compound & symmetry & system & method & remark & calculated bandgap energy [eV] & measured \\
\hline
Al3PAs2 & No. 25 & - & hybrid DFT (HSE06) & - & 1.90 & - \\
Ta2SiP3 & No. 115 & - & TM & - & 0.00 & - \\
NbC & No. 187 & - & GW (G₀W₀@PBEsol) & - & 0.00 & NbC (Fm-3m): band gap 0 eV (a metal, no gap) \\
SiGe & No. 166 & (0001) plane strained biaxially by +0.75% & B1WC & - & 1.12 & Si0.5Ge0.5 (alloy, amorphous): optical gap 1.45 eV (film, hydrogenated a-Si,Ge:H, about 50 at.% Ge, glow discharge, Tauc plot) \\
Cs3Ag3As2 & No. 166 & lattice fixed to that of Cs3Ag3P2 & DFT (r2SCAN) & - & 1.68 & - \\
TaMoS3Te & No. 156 & (0001) plane strained biaxially by +1% & r²SCAN+D3(BJ) & - & 0.00 & - \\
Sc2Si4O11 & No. 2 & - & DFT-LDA & - & 4.09 & - \\
Sn3S3Se2Te & No. 156 & - & HSEsol+SOC & - & 0.00 & - \\
Ta3Te & No. 223 & - & HSEsol & - & 0.00 & - \\
hexagonal CdS & - & uniaxial [1-100] strain of -0.75% & DFT (PBEsol) & - & 1.06 & unstrained CdS (greenockite, P63mc): band gap 2.4 eV \\
Ca8AgPd3 & No. 89 & - & SG4 & - & 0.00 & - \\
SrRhAs & No. 194 & - & HSE12s & - & 0.00 & - \\
TiMo3S4Te4 & No. 156 & - & optB88-vdW & - & 0.00 & - \\
AgPb2Br5 & C2/c & at 2 GPa & optB86b-vdW & - & 1.85 & - \\
ScAgSSe & No. 166 & - & DFT (PBEsol) & - & 1.36 & - \\
Lu3Ag2Al & P-3m1 & - & hybrid DFT (HSE06) & - & 0.00 & - \\
MgAg2Al2 & C2/m & +2.4% biaxial strain in the (001) plane & hybrid DFT (HSE06) & - & 0.00 & - \\
Zn3Se2Te & No. 44 & (001) plane strained biaxially by +1.5% & LC-ωPBE & - & 6.58 & - \\
In3N2P & No. 157 & - & hybrid DFT (HSE06) & - & 0.00 & - \\
Ga3Al3B2Sb8 & No. 160 & - & HISS+SOC & doubtful: so small a gap may close between the k-points & 0.05 & - \\
ScGaZnO4 & R3m & on the lattice of InGaZnO4 & hybrid DFT (HSE06) & - & 4.04 & - \\
CaCu3Si & No. 107 & lattice fixed to that of CaPt3Si & DFT-LDA & - & 0.00 & - \\
In2Al3As2Sb3 & No. 160 & (0001) plane strained biaxially by -1.5% & hybrid DFT (HSE06) & - & 1.01 & - \\
stannite Cu2HgGeS4 & - & (110) plane strained biaxially by +1% & PBE0 & - & 1.75 & unstrained Cu2HgGeS4 (high-temperature orthorhombic, Pmn21): band gap 1.6 eV \\
BeZn2Te3 & No. 44 & - & DSH & - & 3.02 & - \\
SnGe & No. 187 & uniaxially strained by +1.5% along [0001], zero transverse strain & DFT (PBEsol) & - & 0.00 & - \\
Ga3PAs2 & No. 119 & +2.4% (001) biaxial strain, out-of-plane dimension fixed & hybrid DFT (HSE06) & - & 1.32 & - \\
rhombohedral Al4C3 & No. 166 & +2% (10-10) biaxial strain, out-of-plane dimension fixed & DFT (r2SCAN) & - & 1.53 & unstrained Al4C3 (R-3m): band gap 3.0 eV (approximate value) \\
Nb2Ru2CN & No. 6 & - & HISS & - & 0.00 & - \\
In3NPAs & No. 156 & pressure: 2 GPa & HSEsol & - & 0.00 & - \\
Zn2GeSe4 & No. 121 & - & hybrid DFT (HSE06) & - & 2.53 & - \\
BaLaAgS3 & No. 63 & uniaxial [001] strain of -1.5% & DFT (PBEsol) & - & 1.72 & - \\